First-principles data

| Crystal | Symmetry | Case | Theory | Remark | Result | lab value |
|---|---|---|---|---|---|---|
| Ti23PdIr8 | I-4m2 | - | DFT-r2SCAN | - | lattice constant a 9.942 Å; lattice constant c 10.05 Å | - |
| InTeI | C2/m | Br substituting for I, 1 in 12 | r2SCAN+D3(BJ) | - | lattice constant a 15.78 Å; lattice constant b 4.399 Å; lattice constant c 7.516 Å; mean distance from the doped site to its nearest neighbour 2.507 Å; change in volume per atom -0.530 % | - |
| beta-Nb2C | - | Bi(Nb), on 1 of 18 sublattice sites | DFT-r2SCAN | - | lattice constant a 5.480 Å; lattice constant c 4.965 Å; mean distance from the doped site to its 3 nearest neighbours 2.484 Å; change in volume per atom 1.911 % | - |
| ordered Sn0.75Si0.25O2 | Immm | Bi(Sn) (site 1 of 2), on 1 of 9 sublattice sites | DFT-r2SCAN | - | lattice constant a 6.197 Å; lattice constant b 6.555 Å; lattice constant c 6.628 Å; mean distance from the doped site to its 6 nearest neighbours 2.174 Å; change in volume per atom 2.285 % | - |
| SrY2Sn9 | P4/mmm | Sb(Sn) (site 1 of 4), on 1 of 18 sublattice sites | DFT-r2SCAN | doubtful: the k-mesh, or the interpolation on it, may be too coarse | lattice constant a 4.774 Å; lattice constant c 14.10 Å | - |
| WSi4C5 | R3m | - | DFT-r2SCAN | - | lattice constant a 3.090 Å; lattice constant c 39.39 Å | - |
| SrAg2Si2 | I4/mmm | Ba(Sr), on 1 of 5 sublattice sites | DFT-r2SCAN | - | lattice constant a 4.421 Å; lattice constant c 10.49 Å; mean distance from the doped site to its 16 nearest neighbours 3.407 Å; change in volume per atom 1.541 % | - |
| SrGaF5 | C2/c | - | DFT-r2SCAN | - | lattice constant a 9.255 Å; lattice constant b 6.656 Å; lattice constant c 7.778 Å | - |
| Pd2ZnIn | P4/mmm | Hg(In), on 1 of 8 sublattice sites | DFT-r2SCAN | - | lattice constant a 3.035 Å; lattice constant c 6.809 Å; mean distance from the doped site to its 14 nearest neighbours 2.987 Å; change in volume per atom -0.030 % | - |
| Cu2ZnSnS3Se | P1 | - | DFT-r2SCAN | - | lattice constant a 5.481 Å; lattice constant b 5.485 Å; lattice constant c 6.709 Å | - |
| Cd3SbClI2 | Pm | Br(I) (2-fold site), on 1 of 8 sublattice sites | DFT-r2SCAN | doubtful | lattice constant a 7.372 Å | - |
| K2Cu3Ge5O14 | P-1 | - | DFT-r2SCAN | - | lattice constant a 6.236 Å; lattice constant b 7.184 Å; lattice constant c 7.855 Å | a = 6.186, b = 7.148, c = 7.849 Å (single crystal, single-crystal X-ray diffraction, on the paper's own axes) |
| ordered Zr0.75Ti0.25N | I4/mmm | P(N) (next to 1 Ti and 5 Zr), on 1 of 16 sublattice sites | DFT-r2SCAN | - | lattice constant a 4.579 Å; lattice constant c 9.088 Å; mean distance from the doped site to its 6 nearest neighbours 2.414 Å; change in volume per atom 3.517 % | - |
| ordered CuAlS1.5Te0.5 | C2 | - | DFT-r2SCAN | - | lattice constant a 12.06 Å; lattice constant b 5.474 Å; lattice constant c 5.487 Å; density 4.132 g/cm³; mean distance to the nearest neighbour 2.321 Å; β of the conventional cell 116.1 ° | - |
| HfCo2Al | Fm-3m | - | DFT-r2SCAN | - | lattice constant a 6.001 Å | a = 6.019 Å (L2_1) |
| CuGaO2 | Pna21 | In(Ga), doped with 25% indium | DFT-r2SCAN | - | lattice constant a 5.490 Å; lattice constant b 6.526 Å; lattice constant c 5.519 Å; mean distance from the doped site to its 4 nearest neighbours 2.087 Å; change in volume per atom 5.007 % | - |
| Pt2Te3 | R-3m | - | DFT-r2SCAN | - | lattice constant a 4.024 Å; lattice constant c 53.06 Å | a = 4.003, c = 50.89 Å (diffraction) |
| MgSc6SnN8 | P-42m | Si(N) (next to 1 Mg and 3 Sc), on 1 of 16 sublattice sites | DFT-r2SCAN | - | lattice constant a 4.968 Å; lattice constant c 9.699 Å; mean distance from the doped site to its 4 nearest neighbours 2.505 Å; change in volume per atom 3.870 % | - |
| Mg24CSe23 | R3 | - | DFT-r2SCAN | - | lattice constant a 14.57 Å; lattice constant c 20.24 Å | - |
| K2Zn3O4 | C2/c | S(O) (site 1 of 2), on 1 of 16 sublattice sites | DFT-r2SCAN | - | lattice constant a 15.18 Å; lattice constant b 6.408 Å; lattice constant c 5.740 Å; mean distance from the doped site to its 3 nearest neighbours 2.337 Å; change in volume per atom 4.429 % | - |
| La2Ag3InAl4 | P-4m2 | Mg(Ag) (5-fold site), on 1 of 12 sublattice sites | DFT-r2SCAN | - | lattice constant a 4.464 Å; lattice constant c 11.06 Å; mean distance from the doped site to its 5 nearest neighbours 2.743 Å; change in volume per atom 0.885 % | - |
| A-type Y2O3 | P-3m1 | Ti substituting for Y, 1 in 18 | DFT-r2SCAN | - | lattice constant a 3.640 Å; lattice constant c 5.856 Å; mean distance from the doped site to its 7 nearest neighbours 2.377 Å; change in volume per atom -0.684 % | - |
| Ba2Pd6AuB | R-3m | - | DFT-r2SCAN | - | lattice constant a 5.893 Å; lattice constant c 19.98 Å | - |
| rock salt ScSe | - | Rh(Sc), on 1 of 16 sublattice sites | DFT-r2SCAN | - | lattice constant a 5.495 Å; mean distance from the doped site to its 6 nearest neighbours 2.545 Å; change in volume per atom 1.398 % | - |